{"compound": "CoPdNi3", "space_group": "Imm2", "system": "+2.4% uniaxial strain along [001]", "method": "PBEsol", "average DOS within approximately ±0.2 eV of the Fermi level [states/eV per atom]": 1.393, "electron spin polarization in an energy window around EF [%]": -76.76, "max. atomic spin moment ms [Bohr magnetons]": 1.807, "energy relative to the unstrained structure [meV per atom]": 3.988, "uniaxial normal stress (compression negative) [GPa]": 4.507}
{"compound": "CO2", "space_group": "P42/mnm", "system": "at 2 GPa", "method": "DSH", "remark": "doubtful: the result may have an error that comes from the set-up or the analysis", "optical absorption threshold at 10 per micron [eV]": 12.63, "power reflection coefficient at 589 nm [%]": 3.613, "real part of the complex refractive index at 589 nm": 1.469, "real part of the complex refractive index at 193 nm": 1.535, "experiment": "CO2 (cubic) at ambient pressure: refractive index 1.4 (at 589 nm, solid CO2)"}
{"compound": "FeIr2Co", "space_group": "Pmmn", "method": "MS-B86bl", "calculated electronic band gap [eV]": 0.00}
{"compound": "TiSnPtS6", "space_group": "R3", "system": "+2% biaxial strain in the (0001) plane", "method": "rev-vdW-DF2", "remark": "doubtful: the cells may differ in a second way, such as a distortion that only some of them made, so their differences needn't come from the stated change", "energy relative to the unstrained structure [meV per atom]": 6.635, "average of the two in-plane principal stresses (tension taken as positive) [GPa]": 2.291}
{"compound": "Mo4Pt5Pd", "space_group": "P4/mmm", "method": "PET-MAD-S 1.6 (machine-learned potential)", "lowest Γ-point phonon frequency excluding acoustic modes (imaginary reported as negative) [1/cm]": 39.61}
{"compound": "Sr2CoAsO6", "space_group": "I4/m", "method": "r2SCAN", "remark": "not the ground state", "net magnetization [Bohr magnetons per atom]": 0.40}
{"compound": "Cd5ZnSe4Te2", "space_group": "P3m1", "method": "SOGGA", "G_VRH [GPa]": 13.96, "VRH Young's modulus [GPa]": 38.28, "C11 [GPa]": 67.04, "C12 [GPa]": 41.12, "C13 [GPa]": 36.56, "C33 [GPa]": 84.50}
{"compound": "C4H10N4O2", "space_group": "P-1", "system": "at 1 GPa", "method": "HSE06+D3", "remark": "doubtful: the cells may differ in a second way, such as a distortion that only some of them made, so their differences needn't come from the stated change", "lattice constant b [Å]": 7.788, "unit cell dimension c [Å]": 8.776, "experiment": "C4H10N4O2 (P-1): a = 5.112, b = 7.944, c = 9.247 Å (295 K, X-ray diffraction, on the paper's own axes)"}
{"compound": "LiRhSi2O6", "space_group": "R3", "method": "CHGNet 0.3.0 (machine-learned potential)", "lowest Γ-point phonon frequency excluding acoustic modes (imaginary reported as negative) [1/cm]": 237.3}
{"compound": "MgBi2O6", "space_group": "P-31m", "method": "PBEsol", "V/N [A^3/atom]": 12.9}
{"compound": "TiVPb2S8", "space_group": "P-3m1", "method": "HSE06+D3(BJ)", "net magnetization [Bohr magnetons per atom]": 0.08}
{"compound": "Mn4CuAl5", "space_group": "P4/mmm", "method": "PBEsol+SOC", "net magnetization [Bohr magnetons per atom]": 0.87}
{"compound": "In2Ge3S3Te3", "space_group": "R3m", "method": "LDA", "remark": "doubtful: it includes the strain energy of another functional's geometry", "enthalpy of formation [eV per atom]": -0.24}
{"compound": "gahnite (ZnAl2O4)", "system": "+3.6% biaxial strain in the (111) plane, other dimensions held", "method": "r2SCAN", "directional harmonic mean hole mass ⟨1/mh*⟩⁻¹ [m_0]": 0.899, "energy relative to the unstrained structure [meV per atom]": 36.48, "average of the two in-plane principal stresses (tension taken as positive) [GPa]": 16.24}
{"compound": "BaSr3O8", "space_group": "Pmm2", "method": "GW (G0W0@PBEsol)", "optical absorption threshold at 10 per micron [eV]": 6.757, "power reflection coefficient at 589 nm [%]": 5.588, "real part of the complex refractive index at 589 nm": 1.619, "extinction coefficient at 589 nm": 0.000, "real part of the complex refractive index at 193 nm": 1.795, "extinction coefficient at 193 nm": 0.120}
{"compound": "TiWAl6", "space_group": "C2/m", "system": "+1% uniaxial strain along [100], other dimensions held", "method": "r2SCAN", "average DOS within approximately ±0.2 eV of the Fermi level [states/eV per atom]": 0.194, "energy relative to the unstrained structure [meV per atom]": 1.301, "uniaxial normal stress (compression negative) [GPa]": 2.795}
{"compound": "CoNi2AuIn2", "space_group": "P-4m2", "method": "HSE06", "remark": "not the ground state", "V/N [A^3/atom]": 16.0}
{"compound": "Ga2AlB2As5", "space_group": "R3m", "system": "R3m order with 20% unlike pairs", "method": "PBEsol", "V/N [A^3/atom]": 19.0}
{"compound": "V11Co", "space_group": "Immm", "system": "-2.4% uniaxial strain along [001]", "method": "HISS", "calculated electronic band gap [eV]": 0.00}
{"compound": "C2I4O2Pt2", "space_group": "C2/c", "system": "-1.5% biaxial strain in the (001) plane", "method": "r2SCAN", "remark": "doubtful", "electron band mass [m_0]": 1.97}
{"compound": "BaAuLiGe2", "space_group": "I-4m2", "method": "SevenNet-0 (machine-learned potential)", "bulk modulus [GPa]": 46}
{"compound": "NiCo4Ge2", "space_group": "R-3m", "system": "-0.75% biaxial strain in the (0001) plane", "method": "PBEsol", "out-of-plane strain normal to (0001) [%]": 0.487}
{"compound": "FeCo3Ni3", "space_group": "R3m", "method": "MS-B86bl", "remark": "doubtful: it includes the strain energy of another functional's geometry", "enthalpy of formation [eV per atom]": 0.02}
{"compound": "delafossite AgAlO2", "space_group": "R-3m", "system": "-1.5% uniaxial strain along [11-20]", "method": "HSE06", "calculated electronic band gap [eV]": 2.86, "experiment": "unstrained AgAlO2 (3-layer polytype, R-3m): band gap 3.2 eV (powder, diffuse reflectance)"}